compound, symmetry, system, theory, remark, result, observed
Li4CuNCl2, "Immm, #71", -, PBEsol+SOC, -, computed electronic band gap 1.06 eV, -
Sn4SSe2Te, "C2/m, #12", -, optB88-vdW, -, volume per atom 29.4 Å³ per atom, -
Ga5N3O3, "Pmm2, #25", -, DFT (PBEsol), -, static k value 9.7, -
AlLaPtAu, "R3m, #160", -, PET-MAD-S 1.6 (machine-learned potential), -, compression modulus 93 GPa, -
AgAlSe2, "P-4m2, #115", +1.5% biaxial strain parallel to (001), mTASK, -, computed electronic band gap 2.55 eV, unstrained AgAlSe2 (I-42d): band gap 2.55 eV
CuAgZnSiSe4, "I-4, #82", -, DFT (PBEsol), -, E_f -0.34 eV per atom, -
SrPbSn2O6, "Imm2, #44", -, r2SCAN meta-GGA, -, electron effective mass m* 0.47 mₑ, -
Al4GeO8, "C2/m, #12", -, rigid-ion Morse (force field), -, lowest zone-center optical phonon frequency (negative if imaginary) 175.7 cm^-1, -
MoZn3, "P4/mmm, #123", -, DFT-LDA, -, DOS within ~0.2 eV of EF 0.467 states/eV per atom; Fermi velocity averaged over the Fermi surface 5.236 10⁵ m/s, -
InGa2P3, "I-4m2, #119", +2.4% biaxial strain parallel to (001), GFN1-xTB (tight binding), -, lowest zone-center optical phonon frequency (negative if imaginary) 69.48 cm^-1, -
Mo5RhAl2, "P-4m2, #115", -, r2SCAN meta-GGA, -, phonon contribution to the basal-plane electrical resistivity at 300 K 37.86 μΩ cm; phonon-limited electrical resistivity ρc at 300 K 43.43 μΩ cm; electron-phonon coupling parameter 0.620; electron mean free path at 300 K 3.476 nm, -
CdHg6Se5Te2, "R3m, #160", lattice parameters set to MgHg6Se5Te2 values, HSE06 hybrid DFT, -, computed electronic band gap 0.00 eV, -
Rb2CdO2, I4/mmm, -, DFT (PBEsol), -, Debye temperature from elastic wave velocities 190.7 K, -
Cu2ZnSiS2Se2, "Fmm2, #42", -, rev-vdW-DF2, -, orientationally averaged effective hole mass (harmonic average) 0.360 mₑ, -
Sr3In4, "Immm, #71", -, HSE06 hybrid DFT, -, compression modulus 27 GPa, -
CsK2ScP2O8, "P-3m1, #164", uniaxial strain ε = +2.4% along [11-20], HSE06 hybrid DFT, -, volume per atom 15.1 Å³ per atom, "unstrained CsK2ScP2O8 (P-3m1): volume 14.72 Å³/atom (293 K, diffraction)"
SrNi3, "R-3m, #166", -, SevenNet-0 (machine-learned potential), -, compression modulus 65 GPa, -
ZrNb2CN2, "I4mm, #107", -, HSE06 hybrid DFT, doubtful: it includes the strain energy of another functional's geometry, E_f -1.20 eV per atom, -
BiAsS, "C2/m, #12", under an applied pressure of 1 GPa, r²SCAN+D3(BJ), doubtful, DOS within ~0.2 eV of EF 0.030 states/eV per atom, -
K2S, "Fm-3m, #225", -, HSE06@PBE, -, computed electronic band gap 3.36 eV, -
RhB, "I41md, #109", -, rev-vdW-DF2, -, volume per atom 10.4 Å³ per atom, -
KLi2CuO2, "I4/mmm, #139", -, r2SCAN meta-GGA, -, E_f -1.39 eV per atom, -
CrCo2, P63/mmc, -, DFT-LDA, -, volume per atom 10.0 Å³ per atom, -
ZnTe, P63mc, at 4 GPa, DFT (PBEsol), -, lowest zone-center optical phonon frequency (negative if imaginary) 24.61 cm^-1, -